DFT results

When Ga2YLaO6 (I-42m, no. 121) is calculated with PBE, the volume per atom is 11.8 Å3/atom. When cubic GaN is calculated with GFN1-xTB (tight binding), the maximum phonon frequency at Γ (simulation cell) is 462.7 cm^-1. When the neutral V(Ge) defect (site 2 of 6) in Ge3C (P3m1, no. 156) (32-site supercell) is calculated with PBE+D3(BJ), the density of states N(E) averaged over approximately E_F ± 0.4 eV is 0.164 states/eV per atom. We ran r²SCAN on Na3BSe3 (C2/c, no. 15) and found that its volume per atom is 23.3 Å3/atom. When the (11-20) surface of Sn2SeTe (R-3m) (6.5 Å film) is calculated with SevenNet-0 (machine-learned potential), the surface formation energy is 0.32 J/m². When the Co(Si) defect (next to 3 Si and 1 Sn) in ordered Sn0.25Si0.75 (R3m, no. 160) (on 1 of 21 sublattice sites) is calculated with PBEsol (remark: doubtful), the total spin moment per cell is 0.335 Bohr magnetons and the largest local magnetic moment (spin contribution) is 0.188 Bohr magnetons. When the (001) surface of HfTiO4 (P21) (15.2 Å film) is calculated with PBE, the ionization potential (IP) is 3.93 eV. We ran LDA on AlGaO3 (R32, no. 155) and found that its formation enthalpy is -2.86 eV/atom. We ran PBE+D3(BJ) on the Zn(In) defect in ordered In0.5Ga0.5Se (P-6m2, no. 187) (on 1 of 8 sublattice sites) and found that its length of lattice vector a is 3.896 angstrom, its lattice parameter c is 16.08 angstrom, its avg. dopant–NN distance (4 neighbors) is 2.497 angstrom and its relative change in volume per atom is -2.260 %. When a (0 0 1)-oriented B20 MnSi surface (4.5 Å thick) is calculated with PBEsol, the work function φ is 4.46 eV. We ran r²SCAN on the Ta(Mo) defect in ordered W0.6Mo0.4 (I4/mmm, no. 139) (on 1 of 10 sublattice sites) and found that its density of states N(E) averaged over approximately E_F ± 0.4 eV is 0.443 states/eV per atom. When a (0 0 1)-oriented tetragonal WSi2 surface (I4/mmm, no. 139) (15.6 Å thick) is calculated with PBEsol, the mean nearest-neighbour distance is 2.569 angstrom, the film thickness measured between the outermost atomic centers is 14.21 angstrom and the smallest interatomic separation is 2.533 angstrom. We ran r²SCAN on InGaPAs (R3m) and found that its length of lattice vector a is 4.088 angstrom and its lattice parameter c is 40.24 angstrom. When a neutral H interstitial in Cu (Fm-3m) (27-atom cell) is calculated with PBEsol, the density of states N(E) averaged over approximately E_F ± 0.4 eV is 0.287 states/eV per atom. When the Si(Ga) defect (next to 2 As and 2 Sb) in Ga3AsSb2 (Imm2, no. 44) (on 1 of 15 sublattice sites) is calculated with PBEsol, the substitutional energy is 1.23 eV. We ran r²SCAN on the (11-20) surface of In2Ga3As4Sb (R3m) (8.4 Å film) and found that its surface formation energy is 0.54 J/m². When a (110)-oriented film of BP (thickness ~10 Å, As replacing the outermost P atoms) is calculated with LAK, the ionization potential (IP) is 5.49 eV. We ran PBE on a neutral Ge vacancy (next to 4 Ge) in SiGe (I-4m2) (30-atom cell) and found that its theoretical HOMO-LUMO energy gap ΔE_HL is 0.000 eV. We ran MACE-MPA-0 (machine-learned potential) on Ga2GeTe (R3m, no. 160) and found that its formation enthalpy is -0.17 eV/atom. We ran rev-vdW-DF2 on a nanosheet of GeSb2Te4 (R3m, no. 160) (layer number N = 1) and found that its mean nearest-neighbour distance is 2.981 angstrom, its distance between the outermost atomic planes is 11.14 angstrom and its length of lattice vector a is 4.237 angstrom. We ran PBEsol on a nanosheet of PtSTe and found that its length of lattice vector a is 3.757 angstrom, its mean nearest-neighbour distance is 2.510 angstrom, its distance between the outermost atomic planes is 2.603 angstrom and its mean nearest-neighbour (NN) distance of tellurium for a coordination number of 3 is 2.599 angstrom. We ran LDA on the Sb(Si) defect in Sn3Ge2Si (P3m1, no. 156) (on 1 of 4 sublattice sites) (remark: doubtful: it includes the strain energy of another functional's geometry) and found that its substitutional energy is 0.29 eV. We ran PBE on Nb4Hf2C5 (C2, no. 5) and found that its volume per atom is 12.7 Å3/atom. When the (11-20) surface of KBiS2 (R-3m) (6.1 Å film) is calculated with PBE0@PBE, the ionization potential (IP) is 4.97 eV. When the Au(Cd) defect (next to 1 S and 3 Se) in Zn2Cd2S3Se (P3m1, no. 156) (on 1 of 8 sublattice sites) is calculated with PBEsol (remark: doubtful), the avg. dopant–NN distance (4 neighbors) is 2.523 angstrom. We ran PBEsol on cubic BAs (F-43m, no. 216) and found that its length of lattice vector a is 4.780 angstrom, its mass density is 5.212 g/cm^3, its mean nearest-neighbour distance is 2.070 angstrom and its mean nearest-neighbour (NN) distance of arsenic for a coordination number of 4 is 2.070 angstrom. Experiment gives it a = 4.777 Å (cubic, 298 K) and a density of 5.22 g/cm³. We ran PBE on a nanosheet of ordered Mo0.75W0.25S2 and found that its formation enthalpy is -0.89 eV/atom. When a (11-20)-oriented 2H-CuScO2 surface (P63/mmc, no. 194) (8.0 Å thick) is calculated with optB86b-vdW, the electron affinity is 2.29 eV. We ran PW91 on the (010) surface of AlGaAs2 (Cm) (17.9 Å film) and found that its theoretical min. direct gap is 1.422 eV. We ran HSE06@PBE on a sheet of GaS (R-3m) (1 layer) and found that its theoretical min. direct gap is 3.538 eV. Measurements on GaS (3-layer polytype, R-3m) find a band gap of 2.55 eV (film, room-temperature photoluminescence). When BN (P-6m2, no. 187) is calculated with GLLB-SC, the electron effective mass is 0.85 m0. When PtSnS2Se2 (Pm, no. 6) is calculated with MACE-MPA-0+D3(BJ) (machine-learned potential) (remark: without LO-TO splitting), the maximum zone-center phonon frequency (no LO-TO splitting) is 301 cm^-1.